When the (110) surface of Cu (Fm-3m) is measured, the work function is 4.7 eV (fcc, (110) face). Calculations on copper(110) (6.3 Å slab) with DFT (PBE) yield a work function of 4.35 eV.

With DFT (PBE), we obtain for the (010) surface of HfTiS4 in Pc (18.6 Å film) an electron affinity of 5.30 eV.

Calculations on K<sub>4</sub>Nb<sub>3</sub>S<sub>12</sub>Ta in No. 160 with DFT (PBEsol) yield a volume of 22.8 Å³ per atom.

Calculations on Nb2AlN3 in C2/m with r2SCAN meta-GGA yield a calculated band gap of 0.00 eV.

Calculations on a freestanding sheet of Bi<sub>2</sub>S<sub>3</sub>Sb<sub>2</sub>Te<sub>3</sub> with revPBE (remark: doubtful) yield an ionization energy of 5.97 eV.

With optB88-vdW, we obtain for a freestanding sheet of platinum diselenide an ionization energy of 5.95 eV.

Calculations on the (11-20) surface of PtCuAl4 in R-3m (8.2 Å film) with optB88-vdW (remark: doubtful: it includes the strain energy of another functional's geometry) yield a surface energy of 1.42 J/m².

As measured, GeSe (orthorhombic layered, Pnma) has an ionisation energy of 5.48 eV (XPS). Calculations on a freestanding sheet of alpha-germanium selenide in No. 62 (number of layers: 1) with rev-vdW-DF2 yield an ionization energy of 4.68 eV.

With DFT-LDA, we obtain for CoCu in No. 187 a volume of 10.5 Å³ per atom.

With DFT (PBE), we obtain for Al<sub>4</sub>As<sub>7</sub>Ga<sub>3</sub> in No. 8 a lattice constant a of 7.042 Å, a lattice constant b of 4.065 Å and a lattice constant c of 23.34 Å.

With r2SCAN meta-GGA, we obtain for Cr<sub>2</sub>N<sub>5</sub>Ti<sub>3</sub> in No. 12 a density of states within about 0.2 eV of the Fermi level of 0.262 states/eV per atom, a spin polarisation near the Fermi level of -54.88 % and a largest spin moment on one atom of 2.057 μB.

Calculations on the (001) surface of Ag4WO4 in I4/mmm (9.7 Å film) with revTPSS yield a calculated smallest direct gap of 1.468 eV.

With LAK, we obtain for a freestanding sheet of Bi<sub>3</sub>SbSe<sub>2</sub>Te<sub>4</sub> (remark: doubtful) an ionization energy of 5.25 eV.

Calculations on a zirconium substitutional on niobium (ZrNb) in D022 niobium trialuminide (substitution level 1/9) with DFT (PBEsol) yield a lattice constant a of 3.835 Å, a lattice constant c of 8.609 Å, a mean distance from the doped site to its 12 nearest neighbours of 2.845 Å and a change in volume per atom of 1.096 %.

Calculations on Ge4AsS2Cl in Pm with rev-vdW-DF2 yield a density of 4.344 g/cm³, a mean distance to the nearest neighbour of 2.452 Å, a lattice constant a of 4.468 Å, a lattice constant b of 3.783 Å, a lattice constant c of 10.52 Å and a β of the conventional cell of 90.84 °.

With DFT (PBEsol), we obtain for a neutral bromine antisite on the iodine site (BrI) in a sheet of BrC<sub>2</sub>ILa<sub>2</sub> (calculated in a cell of 24 atoms) a work function of 4.73 eV.

Calculations on the (11-20) surface of CdGa4As4S in R3m (4.0 Å film) with DFT-LDA yield an electron affinity of 3.71 eV.

Calculations on a neutral missing cobalt atom (VCo) (site 3 of 3) in Co<sub>3</sub>Fe<sub>4</sub>Rh in No. 123 (32-atom supercell, elemental reference states) with r2SCAN meta-GGA (remark: doubtful: it includes the strain energy of another functional's geometry) yield a formation energy of 1.84 eV.

Calculations on a neutral N vacancy (next to 1 Hf, 2 Ti and 3 Zr) in HfZr2TiN4 in P2/m (32-atom cell, from the pure elements) with DFT (PBEsol) yield a formation energy of 3.04 eV.

With PBE+D3(BJ), we obtain for Al<sub>2</sub>In(10-10) in No. 164 (10.6 Å slab) a density of states within about 0.2 eV of the Fermi level of 0.430 states/eV per atom.

Calculations on manganese sulfide(001) in No. 225 (14.9 Å slab) with DFT (PBEsol) (remark: not the ground state) yield a density of states within about 0.2 eV of the Fermi level of 0.560 states/eV per atom, a spin polarisation near the Fermi level of -23.97 % and a largest spin moment on one atom of 4.004 μB.

With DFT (PBE), we obtain for a (110) film of MoCoSi (about 8 Å thick (on the ordered crystal's own axes), with Pt for the outermost Co) a mean distance to the nearest neighbour of 2.395 Å, a height between the outermost atoms of 6.212 Å and a distance from a replaced site to the nearest atom of the rest of the film of 2.392 Å.

Calculations on a nitrogen substitutional on carbon (NC) (site 1 of 2) in Al<sub>2</sub>C<sub>3</sub>Zr<sub>5</sub> in No. 166 (substitution level 1/9) with r²SCAN+rVV10 yield a density of states within about 0.4 eV of the Fermi level of 0.290 states/eV per atom.

Calculations on lanthanum silver oxysulfide(100) in No. 129 (8.2 Å slab) with DFT (PBEsol) yield an electron affinity of 2.50 eV.

With HSE06@PBE, we obtain for Ca3CdC4O12 in P-1 a calculated band gap of 6.07 eV.

With MACE-MPA-0 (machine-learned potential), we obtain for Ga<sub>2</sub>InN<sub>3</sub> in No. 8 a volume of 13.0 Å³ per atom.

With DFT (PBE), we obtain for a gallium substitutional on magnesium (GaMg) in Al<sub>3</sub>Mg in No. 65 (substitution level 1/8) (remark: doubtful) a substitution energy of -0.15 eV.

With DFT (PBE), we obtain for CdMnSeTe in No. 160 (remark: not the ground state) a magnetic moment of 1.25 μB per atom.

With DFT (PBE), we obtain for Al4AsPSb2 in Cm a formation energy of -0.32 eV per atom.

Calculations on Al<sub>4</sub>Cu in No. 71 with PBE+D3(BJ) yield a density of states within about 0.4 eV of the Fermi level of 0.402 states/eV per atom.

With DFT (PBEsol), we obtain for the (11-20) surface of TaWN2 in P-6m2 (5.8 Å film) a mean distance to the nearest neighbour of 2.080 Å, a distance between the film's outermost nuclei of 4.194 Å and a shortest distance between two atoms of 2.023 Å.

Experiment gives MgSiN2 (wurtzite-type superstructure, orthorhombic, Pna21) a band gap of 5.6 eV (powder, X-ray absorption and emission spectroscopy). Calculations on magnesium silicon nitride in No. 156 with HSE06+D3(BJ)-ATM yield a calculated band gap of 2.89 eV.